We ran AM05 on orthorhombic BNTi$_{2}$ (#63) (uniaxial ε_[010] = +3%, ε$_{⊥}$ = 0) and found that its theoretical E$_{gap}$ is 0.00 eV.
When rhombohedral PoSe$_{2}$ (#166) (uniaxially strained by +2% along [1-100]) is calculated with hybrid DFT (HSE06), the theoretical E$_{gap}$ is 0.75 eV.
We ran HISS on cubic BaMnO$_{6}$SrZr (#216) (parallel spins) and found that its theoretical E$_{gap}$ is 3.96 eV.
We ran HISS on rhombohedral Ge$_{2}$IrLiO$_{6}$ (#146) and found that its theoretical E$_{gap}$ is 3.16 eV.
We ran SOGGA on trigonal Hg$_{5}$S$_{2}$Te$_{4}$Zn (#156) and found that its theoretical E$_{gap}$ is 0.00 eV.
We ran hybrid DFT (HSE06) on CaWO4 (I41/a) and found that its theoretical E$_{gap}$ is 5.64 eV.
When monoclinic Cu$_{2}$HgSeSiTe$_{3}$ (#8) is calculated with WC (remark: doubtful: the gap is so narrow that the bands may be crossed or inverted), the theoretical E$_{gap}$ is 0.05 eV.
We ran PBEsol+DMFT on orthorhombic CrGa$_{2}$O$_{8}$Te (#65) and found that its theoretical E$_{gap}$ is 0.35 eV.
We ran rMS-RPBEl on orthorhombic ClFeO$_{4}$W (#59) (↑↓↑↓ spin order) and found that its theoretical E$_{gap}$ is 1.82 eV.
When BeGa2SiN4 (I-42m) is calculated with MS1, the theoretical E$_{gap}$ is 3.78 eV.
When hexagonal Se$_{2}$Te$_{4}$V$_{3}$ (#187) is calculated with r2SCAN+rVV10, the theoretical E$_{gap}$ is 0.00 eV.
We ran HSEsol on FeCN2 (P-6m2) and found that its theoretical E$_{gap}$ is 0.00 eV.
We ran hybrid DFT (HSE06) on hexagonal BaPb$_{5}$ (#191) and found that its theoretical E$_{gap}$ is 0.00 eV.
We ran HSE06@PBE on rhombohedral F$_{2}$HNa (#166) and found that its theoretical E$_{gap}$ is 9.15 eV.
We ran OFR2 on rhombohedral CaLa$_{2}$O$_{6}$Rh (#148) and found that its theoretical E$_{gap}$ is 0.00 eV.
In the lab, Bi2MgO6 (trirutile, P42/mnm) shows a band gap of 1.66 eV (powder, UV-Vis diffuse reflectance). When trigonal Bi$_{2}$MgO$_{6}$ (#162) is calculated with PBEsol+D3 (remark: doubtful: the gap is so narrow that the bands may be crossed or inverted), the theoretical E$_{gap}$ is 0.03 eV.
When monoclinic Cd$_{2}$MgTe$_{3}$ (#9) (uniaxially strained by -0.5% along [010]) is calculated with MN12-SX, the theoretical E$_{gap}$ is 2.08 eV.
When orthorhombic FePt$_{2}$Zn (#47) (up-up-down spin configuration) is calculated with hybrid DFT (HSE06), the theoretical E$_{gap}$ is 0.00 eV.
When U2TlSe6 (Immm) (+2.4% biaxial strain in the (001) plane) is calculated with hybrid DFT (HSE06), the theoretical E$_{gap}$ is 0.00 eV.
We ran B1WC on trigonal ordered Si$_{0.5}$Sn$_{0.5}$ (#156) and found that its theoretical E$_{gap}$ is 1.11 eV.
When tetragonal CdHgSeTe (#115) (in the HgZnSeTe lattice) is calculated with hybrid DFT (HSE06), the theoretical E$_{gap}$ is 0.76 eV.
We ran DFT (r2SCAN) on TiNi5Cu2 (I4/mmm) (+0.8% biaxial strain in the (001) plane) and found that its theoretical E$_{gap}$ is 0.00 eV.
We ran hybrid DFT (HSE06) on monoclinic MgO$_{4}$Sr (#5) and found that its theoretical E$_{gap}$ is 4.98 eV.
In experiments on LiNaS2Zn (alloy, P-3m1), the band gap is 3.41 eV (UV-Vis transmission). We ran TPSSh on trigonal LiNaS$_{2}$Zn (#156) and found that its theoretical E$_{gap}$ is 2.81 eV.
We ran hybrid DFT (HSE06) on Ga8P4As3Sb (P3m1) (-1% uniaxial strain along [11-20]) and found that its theoretical E$_{gap}$ is 0.37 eV.
We ran hybrid DFT (HSE06) on VNbCo6 (P-6m2) and found that its theoretical E$_{gap}$ is 0.00 eV.
In the lab, Sn3O4 (P21/c) shows a band gap of 2.46 eV (powder, nanostructure, UV-vis diffuse reflectance). We ran DFT (LDA) on Sn3O4 (P21/c) and found that its theoretical E$_{gap}$ is 1.80 eV.
When rhombohedral BrCl$_{2}$Rb (#166) (+2% biaxial (0001) strain at constant perpendicular cell length) is calculated with DFT-PBEsol, the theoretical E$_{gap}$ is 2.26 eV.
We ran hybrid DFT (HSE06) on KRb5Ag2Br4 (C2/m) (uniaxially strained by -2.25% along [100], zero transverse strain) and found that its theoretical E$_{gap}$ is 2.30 eV.
When tetragonal BCoMgNi$_{2}$ (#123) is calculated with MGGAC, the theoretical E$_{gap}$ is 0.00 eV.
Measurements on Xe (Fm-3m) find a band gap of 9.28 eV (solid, exciton absorption spectrum). We ran PBEsol+D3+SOC on fcc Xe (Fm-3m) and found that its theoretical E$_{gap}$ is 5.56 eV.
When InAlTe3 (Pm-3m) is calculated with hybrid DFT (HSE06), the theoretical E$_{gap}$ is 0.00 eV.